Simulation summary

Within GGA-PBEsol, In3Sc2YN6 (space group Cm) is found to have a lattice constant a of 16.97 Å, a lattice constant b of 3.282 Å, a unit-cell parameter c of 5.654 Å, a ρ_calc of 6.763 g/cc, an avg. NN distance r_NN of 2.283 Å and a β (conventional cell) of 108.7 degrees. Within HSE06+D3, C4H12CuN2O4 (space group P2_1/c) is found to have a lattice constant a of 5.366 Å, a lattice constant b of 10.19 Å, a ρ_calc of 1.879 g/cc, an avg. NN distance r_NN of 1.148 Å, a β (conventional cell) of 106.0 degrees and a shortest Cu–neighbor distance in the first coordination shell of 1.975 Å. As measured, it has a = 5.452, b = 10.22, c = 7.518 Å (single crystal, 295 K, single-crystal X-ray diffraction, on the paper's own axes). Zn2Au2LaCd (space group P-3m1) (+0.75% uniaxial strain along [11-20]) was studied in r²SCAN, where its lattice constant a equals 4.503 Å, its unit-cell parameter c equals 7.058 Å, its ρ_calc equals 10.34 g/cc, its avg. NN distance r_NN equals 2.767 Å, its shortest La–neighbor distance in the first coordination shell equals 3.249 Å and its longest La bond length in the first coordination shell equals 3.529 Å. Within HSE, half-Heusler TiNiGe (space group F-43m) (+1.6% uniaxial strain along [111]) is found to have a lattice constant a of 5.621 Å, a ρ_calc of 6.705 g/cc, an avg. NN distance r_NN of 2.425 Å, a shortest Ni–neighbor distance in the first coordination shell of 2.425 Å, a longest Ni bond length in the first coordination shell of 2.461 Å and a mean lateral strain ε_lat of -0.362 %. As measured, unstrained TiNiGe (NiTiSi type, Pnma) has a density of 7.11 g/cm³ (293 K, X-ray density, X-ray diffraction). Within rVV10, ordered ZrS1.5Se0.5 (space group Fmm2) (at 16 GPa) is found to have a lattice constant a of 5.988 Å, a lattice constant b of 8.807 Å, a unit-cell parameter c of 7.815 Å, a ρ_calc of 5.763 g/cc, an avg. NN distance r_NN of 2.496 Å and a shortest Se–neighbor distance in the first coordination shell of 2.350 Å. C12H12N2Te2 (space group P-1) was studied in r2SCAN+D3(BJ), where its lattice constant a equals 6.705 Å, its lattice constant b equals 7.490 Å, its unit-cell parameter c equals 7.687 Å, its ρ_calc equals 2.311 g/cc, its avg. NN distance r_NN equals 1.218 Å and its shortest H–neighbor distance in the first coordination shell equals 1.081 Å. Ca2Si3O8 (space group C2/m) (+1% biaxial strain in the (001) plane) was studied in HSE, where its lattice constant a equals 11.12 Å, its lattice constant b equals 5.635 Å, its unit-cell parameter c equals 4.645 Å, its ρ_calc equals 3.556 g/cc, its avg. NN distance r_NN equals 1.832 Å and its shortest Ca–neighbor distance in the first coordination shell equals 2.253 Å. Within HSE06+D3, C7H6Cl4N2O2 (space group Cc) (at 8 GPa) is found to have a lattice constant a of 5.055 Å, a lattice constant b of 15.91 Å, a unit-cell parameter c of 10.62 Å, a ρ_calc of 2.271 g/cc, an avg. NN distance r_NN of 1.258 Å and a shortest C–neighbor distance in the first coordination shell of 1.075 Å. Ti3TaC2Si2 (space group Pmm2) (at 6 GPa) was studied in r²SCAN, where its lattice constant a equals 2.990 Å, its lattice constant b equals 5.650 Å, its unit-cell parameter c equals 6.334 Å, its ρ_calc equals 6.282 g/cc, its avg. NN distance r_NN equals 2.264 Å and its shortest Si–neighbor distance in the first coordination shell equals 2.606 Å. GeBiSbTe4 (space group Cm) was studied in r2SCAN+rVV10, where its lattice constant a equals 28.90 Å, its lattice constant b equals 4.264 Å, its unit-cell parameter c equals 7.397 Å, its ρ_calc equals 6.684 g/cc, its avg. NN distance r_NN equals 2.978 Å and its β (conventional cell) equals 94.86 degrees. Within r²SCAN, zinc-blende ZnPo is found to have a lattice constant a of 6.326 Å, a ρ_calc of 7.199 g/cc, an avg. NN distance r_NN of 2.739 Å and a shortest interatomic distance involving Zn of 2.739 Å. In experiments on it, a = 6.28 Å and the density is 7.2 g/cm³ (sphalerite). Within r²SCAN, ordered CdS0.4Se0.6 (space group I4/mmm) (-1.2% uniaxial strain along [001]) is found to have a lattice constant a of 3.980 Å, a unit-cell parameter c of 27.62 Å, a ρ_calc of 6.551 g/cc, an avg. NN distance r_NN of 2.714 Å, a shortest Cd–neighbor distance in the first coordination shell of 2.636 Å and a longest Cd bond length in the first coordination shell of 2.860 Å.